When Al1 Ga1 Pt1 Ru1 (F-43m) is calculated with N12, the bulk modulus is 209 GPa. When Sr2MgBi2 (Cmc21) is calculated with PET-OMat-S (machine-learned potential), the formation energy is -0.76 eV/atom. When Zr4CN2O (P2/m) is calculated with hybrid DFT (HSE06), the computed band gap is 0.00 eV. We ran DFT-PBEsol on ordered KCd0.5Zn0.5P (P-6m2) (remark: without LO-TO splitting) and found that its highest zone-center phonon is 331 cm-1. We ran PET-OMAD-S (machine-learned potential) on Al4 V3 (Immm) and found that its formation energy is -0.09 eV/atom. When Hf2 N2 Zr1 (R-3m) is calculated with optB86b-vdW, the volume is 14.0 Å³/atom. When Cl1 H1 K2 O1 (P21/m) is calculated with SCAN+rVV10, the computed band gap is 4.35 eV. We ran DFT (r2SCAN) on Ga1 Pd1 (Pm-3m) and found that its volume is 14.6 Å³/atom. When Ga1 Pd1 (P213) is measured, the volume is 14.68 Å³/atom (295 K, diffraction). When ordered Zn0.5Cd0.25Hg0.25S0.75Se0.25 (Pm) (+1.2% isotropic strain within the (001) plane) is calculated with GW (G0W0 from HSE06), the computed band gap is 1.82 eV. We ran DFT (r2SCAN) on Cr1 O2 (Pa-3) and found that its magnetic moment is 0.67 μB/atom. When Cr1 O2 (tetragonal, P42/mnm) is measured, the saturation moment per atom is 0.667 μB (low temperature). When Cs4 F1 I3 (Pm-3m) is calculated with DFT (r2SCAN), the formation energy is -1.99 eV/atom. When Ag1 Fr1 S1 (Cmcm) is calculated with r²SCAN+D3(BJ), the volume is 34.3 Å³/atom. When Ge2 Ni1 Y1 Zn1 (I-4m2) is calculated with DFT-PBEsol, the resistivity times mean free path, ρλ (in the basal plane) is 19.49 10⁻¹⁶ Ω m², the resistivity times mean free path, ρλ (along c) is 25.49 10⁻¹⁶ Ω m², the Poisson's ratio (Hill average) is 0.286, the longitudinal speed of sound in a polycrystal is 5.106 km/s, the transverse speed of sound in a polycrystal is 2.796 km/s and the elastic Debye temperature is 365.3 K. We ran r²SCAN+D3(BJ) on CuSeO3 (P-1) (at 6 GPa) (remark: not the ground state) and found that its lowest optical phonon at the zone centre (negative if imaginary) is 100.4 cm⁻¹. When gamma-GaSe (uniaxial [1-100] strain of -1%) is calculated with HSE06+D3, the volume is 24.8 Å³/atom. As measured, unstrained GaSe (P63/mmc) has a volume of 24.24 Å³/atom (diffraction). We ran r²SCAN+rVV10 on C2 Ge1 S1 Ti4 (P-6m2) and found that its formation energy is -1.22 eV/atom. When In4As3Sb (R3m) (-1% biaxial strain in the (0001) plane) is calculated with DFT-PBEsol, the volume is 29.3 Å³/atom. We ran DFT (r2SCAN) on Rb3 Se1 Ta1 Te3 (R3m) and found that its hole mass (harmonic mean over directions) is 0.889 m_e. When ordered Mg0.8Zn0.2O (I4/mmm) is calculated with rigid-ion Morse (force field), the volume is 9.4 Å³/atom. We ran DFT (r2SCAN) on Pd1 Ta3 Zn2 (P4/mmm) and found that its lowest optical phonon at the zone centre (negative if imaginary) is 79.08 cm⁻¹. We ran hybrid DFT (HSE06) on AgY2 (P4/mmm) and found that its density of states within about 0.2 eV of the Fermi level is 0.866 states/eV per atom. We ran DFT (r2SCAN) on Mg2ZnO3 (P3m1) (at 6 GPa) and found that its lattice constant a is 3.235 Å, its lattice constant c is 14.98 Å, its density is 3.962 g/cm³, its mean distance to the nearest neighbour is 1.943 Å, its shortest distance from Mg to its first shell of neighbours is 1.933 Å and its longest distance from Mg to its first shell of neighbours is 1.962 Å. When Al1 As2 B1 (P-4m2) is calculated with WC, the computed band gap is 0.42 eV. When 2H-WTe2 (uniaxial strain ∥ [0001]: +1.6%, transverse dimensions constant) is calculated with rVV10, the energy relative to the unstrained cell is 0.985 meV/atom and the uniaxial stress, positive in tension is 0.715 GPa. When Au1 Ca2 Cu1 (P4/mmm) is calculated with DFT (LDA), the volume is 20.9 Å³/atom. We ran PBEsol+DMFT on Mo1 Ta1 W2 (Imm2) and found that its largest lasting moment of a d shell in the paramagnet is 0.082 μB, its largest instantaneous moment of a d shell is 1.720 μB and its mass enhancement of the quasiparticles is 1.023. We ran DFT-PBEsol on ordered MgS0.8Se0.2 (R3m) and found that its computed smallest direct gap is 2.610 eV. We ran PET-MAD-S 1.6 (machine-learned potential) on Al4Se3Po2 (C2/m) and found that its bulk modulus is 55 GPa. When Al1 Na1 O2 (P41212) is calculated with DFT-PBEsol, the volume is 12.6 Å³/atom. We ran DFT (r2SCAN) on Na2 Rb1 Sc3 Se6 (Cm) (remark: without LO-TO splitting) and found that its highest zone-center phonon is 289 cm-1. We ran DFT (LDA) on NbNi2 (Immm) and found that its density of states within about 0.2 eV of the Fermi level is 0.736 states/eV per atom and its mean Fermi velocity is 3.592 10⁵ m/s. We ran hybrid DFT (HSE06) on ordered ZnS0.6Se0.2Te0.2 (Imm2) and found that its elastic Debye temperature is 301.8 K.